Computed values

SevenNet-l3i5 (machine-learned potential) run on MoP2Re (P-3m1) finished: bulk modulus = 211 GPa
PET-OMat-S (machine-learned potential) run on ClIn4La3 (I4/mcm), ε_biax = -4.5% in the (100) plane, all other strains zero finished: strain energy E_s = 52.33 meV/atom, average in-plane stress (σ_xx + σ_yy)/2 (tensile > 0) = -7.354 GPa
GW (G0W0@PBE) run on PbTiO3 (Amm2), on the lattice of PbZrO3 finished: calculated smallest direct gap = 4.418 eV
HSE06@PBE run on Nb2Pd3Se8 (Pbam) finished: calculated smallest direct gap = 1.073 eV
DFT (PBEsol) run on CaCrO6Y2 (R-3), (0001)-plane biaxial strain: -3% finished: lattice strain Δd/d_0 of the (0001) planes = 1.838 %
DFT (PBE) run on Pb5S4Se2Sn (C2/m), under uniaxial strain of +3% in the [010] direction finished: strain energy E_s = 4.438 meV/atom, σ_uniaxial (tensile > 0) = 1.741 GPa
PET-MAD-S 1.6 (machine-learned potential) run on Cs2SiTe4 (P-1) (remark: without LO-TO splitting) finished: maximum zone-center phonon frequency (no LO-TO splitting) = 407 cm-1
DFT (PBE) run on HfO8Zr3 (P-4m2), ε_biax = +2.25% in the (100) plane, all other strains zero finished: strain energy E_s = 10.87 meV/atom, average in-plane stress (σ_xx + σ_yy)/2 (tensile > 0) = 6.711 GPa
DFT (PBEsol) run on AlCu2Mo (F-43m), using the NiCu2Al cell parameters (remark: doubtful) finished: magnetic moment = 0.1 μB/atom
PET-OMat-S (machine-learned potential) run on Ruddlesden-Popper Fe2O6Sr3 (I4/mmm), (110)-plane biaxial strain: -2.4% finished: volume per atom = 14 Å³ per atom
DFT (PBEsol) run on Ge4HfN8Si (R3m) finished: softest optical mode frequency at q = 0 (negative if unstable) = 144.1 cm-1, average electronic part of the relative permittivity = 7.299, isotropically averaged refractive index n(λ → ∞) = 2.702
DFT (PBEsol) run on ZnGeN2 (R3m), +1.6% biaxial strain in the (0001) plane, other dimensions held finished: strain energy E_s = 6.944 meV/atom, average in-plane stress (σ_xx + σ_yy)/2 (tensile > 0) = 6.048 GPa
DFT (PBE) run on TaAs (tantalum monoarsenide) (I4_1md), (001)-plane biaxial strain: -1.5% finished: volume per atom = 17 Å³ per atom
DFT (PBE) run on IrCo4Al7 (Pmmm), +0.5% biaxial strain in the (001) plane finished: length of lattice vector a = 4.190 angstrom, b-axis lattice constant = 5.315 angstrom, unit-cell edge length c = 8.114 angstrom, density = 5.669 g/cc, average distance from each atom to its closest neighbor = 2.431 angstrom, shortest bond length from Co to its first coordination sphere = 2.401 angstrom
DFT (PBE) run on ScGaAlN3 (Imm2), +2% biaxial strain in the (001) plane finished: strain energy E_s = 11.55 meV/atom, average in-plane stress (σ_xx + σ_yy)/2 (tensile > 0) = 9.145 GPa
DFT (PBEsol) run on HfO6Pb2Zr (I4mm), using the Pb2ZrTiO6 cell parameters finished: m_e* = 0.30 m_e
DFT (PBEsol) run on CuInPt2 (P4/mmm), under uniaxial strain of +2% in the [100] direction finished: density of states N(E) averaged over approximately E_F ± 0.2 eV = 0.269 states/eV per atom
DFT (PBEsol) run on Ga4InP5 (I-4m2) finished: density = 4.315 g/cc, average distance from each atom to its closest neighbor = 2.379 angstrom, length of lattice vector a = 3.902 angstrom, unit-cell edge length c = 27.73 angstrom, average of the 4 shortest interatomic distances from the P site = 2.395 angstrom
DFT (PBE) run on Co2NiTa (Pmm2) finished: magnetic moment = 0.6 μB/atom
GFN1-xTB (tight binding) run on β-trisilicon tetranitride (P6_3/m), under uniaxial strain of -1% in the [0001] direction finished: m_e* = 1.23 m_e [experimental value: Si3N4 (amorphous): electron mass = 0.5 m_e (film, approximate value)]
PET-OMat-S (machine-learned potential) run on rock-salt magnesium monosulfide (Fm-3m), (111)-plane biaxial strain: +2.25% finished: strain energy E_s = 8.719 meV/atom, average in-plane stress (σ_xx + σ_yy)/2 (tensile > 0) = 3.394 GPa
PET-MAD-S 1.6 (machine-learned potential) run on 21R-carborundum, ε_biax = +1.6% in the (0001) plane, all other strains zero finished: strain energy E_s = 9.042 meV/atom, average in-plane stress (σ_xx + σ_yy)/2 (tensile > 0) = 8.447 GPa
revPBE run on galena (lead monosulfide), +2.4% axial strain along [001] at fixed cross-section (remark: doubtful: the differences between the cells may be largely numerical noise or rounding; without LO-TO splitting) finished: maximum zone-center phonon frequency (no LO-TO splitting) = 58 cm-1 [experimental value: unstrained PbS (Fm-3m): highest zone-centre phonon = 65 cm⁻¹ (at 300 K)]
rSCAN run on InTe (indium(II) telluride) (C2/m) finished: hole conductivity effective mass (directional harmonic mean) = 0.188 m_e [experimental value: InTe (tetragonal, I4/mcm): hole mass = 0.26 m_e]